Computed values

InGa2BNP3 (P1)
functional: r2SCAN
bulk modulus K: 110 GPa

Y4AgIn (P4/mmm), Pd dopant on an Ag site, 1 in 4
functional: HSE06
mean density of states in a window of roughly ±0.4 eV centred on E_F: 0.946 states/eV per atom

ZrMo2O8 (P-3m1), Zn substituting for Mo, 16.7% Zn
functional: r²SCAN+D3(BJ)
net spin magnetic moment per cell: 4 Bohr magnetons

ordered Ba0.5Ca0.5O (P4/mmm)
functional: r2SCAN
Debye temperature derived from elastic moduli: 402.4 K

Tl2O2ClBr (Pmm2), atomically thin sheet, 3 layers
functional: r²SCAN+D3(BJ)
remark: doubtful
E_vac − E_CBM: 7.12 eV

SrTe (P63/mmc), (10-10) surface plane, 11.9 Å film
functional: LDA
E_vac − E_CBM: 3.58 eV
observed: SrTe (Fm-3m): electron affinity 2.4 eV (temperature dependence of conductivity and thermionic emission)

ZrCoSi (Pnma)
functional: PBEsol
mean density of states in a window of roughly ±0.4 eV centred on E_F: 0.708 states/eV per atom

Cr3Rh4 (I4/mmm), (100) surface plane, 5.3 Å film
functional: HSE06
calculated band gap: 0.00 eV

In2Si2O7 (C2/m), Pb substituting for In, 1 in 6
functional: GW (G0W0@HSE06)
calculated largest eigenvalue gap in the neighborhood of the Fermi level: 2.418 eV
calculated highest occupied to lowest unoccupied eigenvalue gap: 2.276 eV

FrAsSe3 (P21)
functional: PET-MAD-S 1.6 (machine-learned potential)
frequency of the lowest Γ-point optical mode (negative values denote imaginary frequencies): 31.66 cm-1

Ba4InGa3Bi4 (P3m1)
functional: PBEsol
mean atomic volume: 33.4 Å³/atom

ScAlTa2O8 (P2/m), Ge dopant on an Al site, 1 in 4
functional: r2SCAN
unit cell dimension a: 4.649 angstrom
lattice constant b: 3.052 angstrom
unit-cell parameter c: 9.387 angstrom
average bond length at the dopant site (6 nearest neighbors): 1.926 angstrom
relative change in volume per atom: 0.222 %

CaIrPtSi2 (P4/nmm), (100) surface plane, 8.2 Å film
functional: HSE06
mean density of states in a window of roughly ±0.2 eV centred on E_F: 0.381 states/eV per atom

β-Ni2P2O7, (110) surface plane, 9.9 Å film
functional: r2SCAN
remark: not the ground state
E_vac − E_CBM: 5.02 eV

Sr4HgPb2 (R-3m), K dopant on a Sr site (7-fold site), 1 in 16
functional: PBEsol
ΔE_sub: 1.31 eV

ordered Ru2Si0.75Ge2.25 (P1)
functional: PET-MAD-S 1.6 (machine-learned potential)
Debye temperature derived from elastic moduli: 424.4 K